Computed values

ZnSiN₂ (R3m, rhombohedral), C atom occupying a N lattice site (C_N) (next to 1 Si), 1-in-14 replacement by PBE -> total magnetic moment per cell 0.984 μB, largest local magnetic moment (spin contribution) 0.199 μB
LaYSi (I4/mmm, tetragonal), neutral Si interstitial (Siᵢ), 30-atom simulation cell, with respect to the elemental phases by PBE (remark: doubtful: it includes the strain energy of another functional's geometry) -> defect formation energy 0.40 eV
NbW₃S₈ (Pmm2, orthorhombic), neutral S vacancy defect (Vac_S) (site 3 of 4), 24-atom simulation cell, with respect to the elemental phases by MACE-MPA-0 (machine-learned potential) (remark: doubtful: it includes the strain energy of another functional's geometry) -> defect formation energy 2.61 eV
W2Mo5 (C2/m) by PBEsol -> minimum interatomic distance 2.713 angstrom
Sn2S3Se (Pmc21) by PBE+D3 (remark: doubtful: it includes the strain energy of another functional's geometry) -> formation energy per atom -0.46 eV/atom
HfSnSe₃Te (Cm, monoclinic), ultrathin sheet, 2 ML by PBE+D3(BJ) (remark: doubtful) -> work function φ 5.35 eV
Ga4C3 (R-3m) by PBEsol (remark: without LO-TO splitting) -> maximum zone-center phonon frequency (no LO-TO splitting) 670 cm-1
WMoS₂Te₂ (P6̄m2, hexagonal), neutral S vacancy defect (Vac_S), calculated in a cell of 24 atoms by HSEsol (remark: doubtful) -> total magnetic moment per cell 0.490 μB, largest local magnetic moment (spin contribution) 0.095 μB
PtCrSb₂(101̄0) slab (P3̄m1, trigonal), d_slab = 10.7 Å by PBEsol -> specific surface energy 0.84 J/m2
InGaN2 (Pmc21) by HSE06@PBE -> calculated E_g^dir 1.377 eV [experiment: In0.5Ga0.5N (alloy, wurtzite, P63mc): band gap = 1.75 eV (film, 295 K, optical absorption)]
NbMo₅ (P2/m, monoclinic) by PBE -> mean atomic volume 16.1 Å³/atom
corundum V2O3 (R-3c) by rev-vdW-DF2+U (remark: doubtful) -> near-Fermi-level density of states (DOS, window half-width ≈ 0.2 eV) 0.082 states/eV per atom, degree of spin polarisation around E_F 100 %
La₂AuAgSb₄ (P4̄m2, tetragonal), In atom occupying an Ag lattice site (In_Ag), 1-in-4 replacement by PBEsol -> cell parameter a 4.413 angstrom, lattice parameter c 10.49 angstrom, average nearest-neighbor distance at the 12-coordinate dopant site 3.191 angstrom, relative change in volume per atom 0.515 %
cubic GaN(110) slab, d_slab = 7.9 Å by PBE0@PBE -> calculated energy gap 3.47 eV [experiment: bulk GaN (zincblende, F-43m): band gap = 3.3 eV (0 K, direct)]
Ce₂NAs (R3̄m, rhombohedral) by PET-OMat-S (machine-learned potential) (remark: without LO-TO splitting) -> maximum zone-center phonon frequency (no LO-TO splitting) 264 cm-1
GeSi₃C₃Sn (P3m1, trigonal) by PBEsol -> near-Fermi-level density of states (DOS, window half-width ≈ 0.4 eV) 0.154 states/eV per atom
RuIr (P4/mmm), (110) surface, 9.6 Å film by SevenNet-l3i5 (machine-learned potential) -> specific surface energy 2.80 J/m2
NaLiO₄ (P2/m, monoclinic) by PBEsol -> minimum interatomic distance 1.342 angstrom
Si₂GeSn (P3m1, trigonal) by PBEsol -> cell parameter a 4.046 angstrom, lattice parameter c 6.748 angstrom, crystal density 4.297 g/cm³, mean nearest-neighbor separation 2.454 angstrom, minimum pair distance r_min (H atoms omitted) 2.409 angstrom
W₂Mo₃N₅ (P6̄m2, hexagonal), neutral W-on-Mo antisite defect (W_Mo) (site 1 of 2), 40-atom simulation cell, with respect to the elemental phases by SevenNet-l3i5 (machine-learned potential) -> defect formation energy 0.47 eV
rhombohedral Sb (R3̄m, rhombohedral), substitutional Sn (Sn_Sb), biaxial ε_∥ = +1.5% on (0001), doping level 1/32 by PBE -> near-Fermi-level density of states (DOS, window half-width ≈ 0.4 eV) 0.274 states/eV per atom
Mg₆Zn₅In (Imm2, orthorhombic) by PBE+D3 -> near-Fermi-level density of states (DOS, window half-width ≈ 0.4 eV) 0.308 states/eV per atom
zinc blende GaBi(110) slab (F4̄3m, cubic), d_slab = 6.7 Å by r2SCAN+rVV10 (remark: doubtful: it includes the strain energy of another functional's geometry) -> specific surface energy 0.53 J/m2
Al₄P₃As (R3m, rhombohedral) by SevenNet-0 (machine-learned potential) -> mean atomic volume 21.4 Å³/atom